Computed values

[PBE] aluminum nitride (AlN) (space group F-43m), +1.5% uniaxial strain along [111] (remark: without LO-TO splitting): highest phonon wavenumber at q = 0 (without LO–TO splitting) = 637 cm-1; vs measured: AlN (F-43m): highest zone-centre phonon = 646 cm⁻¹ (film, infrared spectroscopic ellipsometry)
[MACE-MPA-0 (machine-learned potential)] YGa4BN6 (space group P3m1) (remark: without LO-TO splitting): highest phonon wavenumber at q = 0 (without LO–TO splitting) = 998 cm-1
[r2SCAN] NbSiC2 (space group P3m1) (remark: without LO-TO splitting): highest phonon wavenumber at q = 0 (without LO–TO splitting) = 790 cm-1
[PBEsol] ZrN (space group Fm-3m), on the lattice of TiN (remark: without LO-TO splitting): highest phonon wavenumber at q = 0 (without LO–TO splitting) = 728 cm-1
[r2SCAN] zinc-blende AlP (space group F-43m), -1.6% biaxial strain in the (001) plane (remark: without LO-TO splitting): highest phonon wavenumber at q = 0 (without LO–TO splitting) = 452 cm-1; vs measured: unstrained AlP (F-43m): zone-centre TO phonon = 54.3 meV
[PBEsol] WZ indium arsenide (remark: without LO-TO splitting): highest phonon wavenumber at q = 0 (without LO–TO splitting) = 211 cm-1; vs measured: InAs (P63mc): highest zone-centre phonon = 217.2 cm⁻¹ (nanostructure, 78 K, Raman scattering)
[PET-OMAD-S (machine-learned potential)] Li6ZnO4 (space group P42/nmc), +1.5% biaxial strain in the (001) plane (remark: without LO-TO splitting): highest phonon wavenumber at q = 0 (without LO–TO splitting) = 676 cm-1
[PET-OMAD-S (machine-learned potential)] vacancy-ordered double perovskite cesium hexachlorostannate (space group Fm-3m), -2% biaxial strain in the (110) plane (remark: without LO-TO splitting): highest phonon wavenumber at q = 0 (without LO–TO splitting) = 298 cm-1; vs measured: unstrained Cs2SnCl6 (vacancy-ordered double perovskite, Fm-3m): highest zone-centre phonon = 308 cm⁻¹ (powder, Raman spectroscopy)
[MACE-MPA-0 (machine-learned potential)] In3Sn (space group Pmmn) (remark: without LO-TO splitting): highest phonon wavenumber at q = 0 (without LO–TO splitting) = 97 cm-1
[PBEsol] Mg3ZnS4 (space group P-6m2) (remark: without LO-TO splitting): highest phonon wavenumber at q = 0 (without LO–TO splitting) = 361 cm-1
[MACE-MPA-0 (machine-learned potential)] Fe3CoNi8 (space group Pmmm) (remark: without LO-TO splitting): highest phonon wavenumber at q = 0 (without LO–TO splitting) = 265 cm-1
[r2SCAN] epsilon-iron monosilicide, +1.6% uniaxial strain along [111] (remark: without LO-TO splitting): highest phonon wavenumber at q = 0 (without LO–TO splitting) = 486 cm-1; vs measured: unstrained FeSi (cubic B20, P213): highest zone-centre phonon = 436 cm⁻¹ (Raman scattering)
[EAM (force field)] WNi2Al (space group Fm-3m) (remark: without LO-TO splitting): highest phonon wavenumber at q = 0 (without LO–TO splitting) = 284 cm-1
[MACE-MPA-0 (machine-learned potential)] NiAs-type molybdenum mononitride (space group P63/mmc), +1% uniaxial strain along [0001] (remark: without LO-TO splitting): highest phonon wavenumber at q = 0 (without LO–TO splitting) = 372 cm-1
[LDA] rock-salt YSe (space group Fm-3m), -1.2% biaxial strain in the (001) plane (remark: without LO-TO splitting): highest phonon wavenumber at q = 0 (without LO–TO splitting) = 238 cm-1
[MEAM (force field)] hcp Ir (space group P63/mmc), at 15 GPa (remark: without LO-TO splitting): highest phonon wavenumber at q = 0 (without LO–TO splitting) = 297 cm-1